With DFT (PBEsol), we obtain for the α′-CoFe (110) surface (11.9 Å thick) a work function of 5.00 eV. With DFT (PBEsol), we obtain for the (010) surface of TiW7 (Cmmm) (8.9 Å film) a work function of 4.89 eV. Calculations on the W<sub>2</sub>MoSi<sub>6</sub> (001) surface (Immm) (14.5 Å thick) with DFT (PBE) yield a work function of 4.93 eV. With RPBE+D3, we obtain for the (11-20) surface of Li4Mg2AuGa (R3m) (11.5 Å film) a work function of 3.67 eV. Calculations on the (010) surface of GaAlSb2 (Cm) (5.6 Å film) with DFT (PBE) yield a work function of 4.37 eV. With DFT (PBEsol), we obtain for a (0001) film of Ti (about 12 Å thick, with Ta for the outermost Ti) a work function of 4.99 eV. Calculations on Sn substituting for Sb (site 2 of 3) in a sheet of ScSb3Se2Te4 (1 in 6) with r2SCAN meta-GGA (remark: doubtful) yield a work function of 4.90 eV. With DFT (PBEsol), we obtain for the (001) surface of Ga (Cmce) (9.0 Å film) a work function of 4.18 eV. In the lab, Ga (Cmce) shows a work function of 4.2 eV. Calculations on an ultrathin sheet of ordered Hf<sub>0.75</sub>Zr<sub>0.25</sub>Se<sub>1.75</sub>Te<sub>0.25</sub> (Cm) (2-layer stack) with DFT-LDA (remark: doubtful) yield a work function of 5.38 eV. Calculations on a (001) film of Ta2NbGe6 (about 14 Å thick ({0001} on the underlying hexagonal axes), with Ti for the outermost Ta) with DFT (PBE) yield a work function of 4.15 eV. With DFT (PBEsol), we obtain for the CdCoTe<sub>2</sub> (11-20) surface (R3m) (6.4 Å thick) (remark: not the ground state) a work function of 4.95 eV. With DFT (PBEsol), we obtain for the (001) surface of FeB-type HfSi (Pnma) (10.4 Å film) a work function of 4.10 eV. With DFT (PBEsol), we obtain for the orthorhombic NiGe (001) surface (Pnma) (11.7 Å thick) a work function of 4.34 eV. With AM05, we obtain for the (100) surface of FeTa2O6 (P42/mnm) (7.2 Å film) a work function of 4.89 eV. With r2SCAN meta-GGA, we obtain for the ordered NiGe<sub>0.5</sub>Si<sub>0.5</sub> (100) surface (P2<sub>1</sub>) (4.6 Å thick) a work function of 4.65 eV. With rev-vdW-DF2, we obtain for the Pd<sub>2</sub>Au<sub>3</sub> (100) surface (C2/m) (12.1 Å thick) a work function of 5.26 eV.